First-principles data

* CaTiO2S [P4/mmm], on the lattice of CaTiO2Se: PBE mean distance to the nearest neighbour 2.258 Å, mean distance from the S site to its 6 nearest neighbours 2.725 Å
* InTeI [P21/c, no. 14]: rev-vdW-DF2 energy of formation -0.63 eV/atom
* Sr3TiRuO7 [I4mm, no. 107], -4.5% biaxial strain parallel to (110): r2SCAN+rVV10 density of states within about 0.4 eV of the Fermi level 0.143 states/eV per atom, spin polarisation near the Fermi level -66.18 %
* Ta8C5 [R-3m]: PET-MAD-S 1.6 (machine-learned potential) lowest optical phonon at the zone centre (negative if imaginary) 125.6 cm⁻¹
* CoNi4Si10 [I4/m, no. 87]: r2SCAN lattice constant a 8.453 Å, lattice constant c 5.359 Å, density 4.984 g/cm³, mean distance to the nearest neighbour 2.306 Å, shortest distance from Co to its first shell of neighbours 2.303 Å, longest distance from Co to its first shell of neighbours 2.303 Å
* ordered Mo0.5W0.5Te2, free-standing 2D crystal, biaxially strained in plane by +1.5%: LDA energy relative to the unstrained cell 5.351 meV/atom, mean in-plane stress, positive in tension 1.648 N/m
* bunsenite (nickel(II) oxide): rigid-ion Morse (force field) (remark: not the ground state) longitudinal speed of sound in a polycrystal 7.207 km/s, transverse speed of sound in a polycrystal 4.161 km/s, elastic Debye temperature 656.5 K; vs observed: longitudinal speed of sound 6.58 km/s (298 K), transverse speed of sound 3.65 km/s (298 K), Debye temperature 595 K (single crystal, calorimetric, low-temperature specific heat)
* Rb5Hg3 [P3m1]: RPBE volume 57.8 Å³/atom
* InGaAl4As6 [C222, no. 21], +1.2% biaxial strain parallel to (001): r2SCAN longest distance from In to its first shell of neighbours 2.618 Å, strain normal to the (001) plane -1.167 %
* KBaTiBiO6 [F-43m], at 12 GPa: mBJ (remark: doubtful) hole mass (harmonic mean over directions) 1.484 m_e
* In4GaPAs4 [I4mm]: PET-OMat-S (machine-learned potential) volume 22.8 Å³/atom
* InS (indium monosulfide) [C2/m, no. 12]: r2SCAN0 calculated smallest direct gap 2.994 eV; vs observed: InS (Pnnm): smallest direct gap 2.44 eV (single crystal, 300 K, optical measurements)
* ZrS (zirconium monosulfide) [P4/nmm, no. 129], +2% biaxial strain parallel to (100): LDA volume 17.2 Å³/atom; vs observed: unstrained ZrS (P4/nmm): volume 19.88 Å³/atom (diffraction)
* Hf2TiNbN4 [Pmmm, no. 47], +1% biaxial strain parallel to (100): PBEsol longest distance from N to its first shell of neighbours 2.259 Å, strain normal to the (100) plane -0.730 %
* MgCuO2 [P4mm, no. 99], under an applied pressure of 16 GPa: rev-vdW-DF2 density of states within about 0.4 eV of the Fermi level 0.262 states/eV per atom
* CaBe2As2 [P-3m1, no. 164]: LDA volume 16.8 Å³/atom